DFT results

Q: What does HISS give for sinoite (Si2N2O)?
A: The calculated largest energy gap near the Fermi level is 7.508 eV and the calculated E_LUMO − E_HOMO is 7.508 eV.

Q: What does DD-r2SCANH give for CaSnN2 (R-3m)?
A: The calculated largest energy gap near the Fermi level is 3.033 eV and the calculated E_LUMO − E_HOMO is 3.033 eV.
When it is measured, the band gap is 2.3 eV (UV-vis diffuse reflectance).

Task: estimate the HSE06 result for a neutral Cd vacancy (site 1 of 3) in Cd3ZnTe4 (Pm) (32-atom cell) (remark: doubtful: the moment doesn't fit the electron count, so bands are partly filled on this k-mesh).
Answer: calculated largest energy gap near the Fermi level 1.395 eV, calculated E_LUMO − E_HOMO 0.000 eV, net spin magnetic moment per cell 1.25 μB and highest spin moment of any atom 0.199 μB

Task: estimate the PBEsol+D3 result for Li replacing Zn (site 1 of 2) in Mg3CdZn2Te6 (No. 8) (dopant: Li, 25%).
Answer: calculated largest energy gap near the Fermi level 1.542 eV and calculated E_LUMO − E_HOMO 0.000 eV

Q: What does HSE06 give for a neutral Mn vacancy (site 2 of 2) in Mn3O4 (I41/a) (28-atom cell)?
A: The calculated largest energy gap near the Fermi level is 1.998 eV, the calculated E_LUMO − E_HOMO is 1.998 eV, the net spin magnetic moment per cell is 5 μB and the highest spin moment of any atom is 4.500 μB.

Task: estimate the r²SCAN result for Ge8SSe6Te (No. 1).
Answer: calculated largest energy gap near the Fermi level 0.240 eV and calculated E_LUMO − E_HOMO 0.240 eV

Q: What does DD-r2SCANH give for CrGa2AlO6 (No. 146)?
A: The calculated largest energy gap near the Fermi level is 5.966 eV, the calculated E_LUMO − E_HOMO is 5.966 eV and the highest spin moment of any atom is 2.612 μB.

Task: estimate the HSE12s result for Tl replacing Cs in Cs2Hg3I8 (No. 1) (substituted fraction x = 1/4).
Answer: calculated largest energy gap near the Fermi level 2.747 eV and calculated E_LUMO − E_HOMO 2.747 eV